First-principles data

fluorite-type BaCl2
functional: r2SCAN
volume: 32.9 Å³/atom
experimental value: volume = 32.95 Å³/atom (diffraction)

Cr3NPd (space group Pm-3m)
functional: PBEsol
remark: doubtful
volume: 10.9 Å³/atom

CuSe (space group F-43m)
functional: PBE
volume: 21.0 Å³/atom
experimental value: CuSe (P63/mmc): volume = 19.31 Å³/atom (diffraction)

2H-GaP
functional: PET-OMAD-S (machine-learned potential)
volume: 20.1 Å³/atom
experimental value: GaP (F-43m): volume = 20.24 Å³/atom (diffraction)

cubic BiLi3 (space group Fm-3m)
functional: SevenNet-0 (machine-learned potential)
volume: 18.8 Å³/atom

GaIn4Sb5 (space group R3m), -1% uniaxial strain along [11-20]
functional: PET-OMAD-S (machine-learned potential)
volume: 33.2 Å³/atom

AsFeMn (space group P-62m)
functional: PET-OMat-S (machine-learned potential)
volume: 13.1 Å³/atom
experimental value: volume = 13.38 Å³/atom (diffraction)

Au2ClI5Rb2 (space group Cm), -2% biaxial strain in the (100) plane
functional: LDA
volume: 33.7 Å³/atom

Pd2NCl (space group P-4m2)
functional: PBEsol
volume: 14.9 Å³/atom

CrW3C2N2 (space group Fmm2), +2.4% biaxial strain in the (001) plane
functional: PBE
volume: 10.2 Å³/atom

F5Mn3O (space group P-1), +4.5% biaxial strain in the (001) plane
functional: CHGNet 0.3.0 (machine-learned potential)
remark: not the ground state
volume: 13.5 Å³/atom

BN (space group Fmm2), at 3 GPa
functional: GFN1-xTB (tight binding)
volume: 8.2 Å³/atom
experimental value: BN (F-43m) at ambient pressure: volume = 5.91 Å³/atom (diffraction)

TlAlSSe (space group R3m)
functional: r2SCAN
volume: 22.4 Å³/atom

In3GaTe2Se2 (space group F222), +2% uniaxial strain along [001]
functional: r2SCAN
volume: 30.4 Å³/atom

Ag2Cu3InSn2 (space group Pm), +2% biaxial strain in the (100) plane
functional: PET-OMAD-S (machine-learned potential)
volume: 17.8 Å³/atom

K2Br3 (space group R-3c), at 6 GPa
functional: PBEsol
volume: 26.4 Å³/atom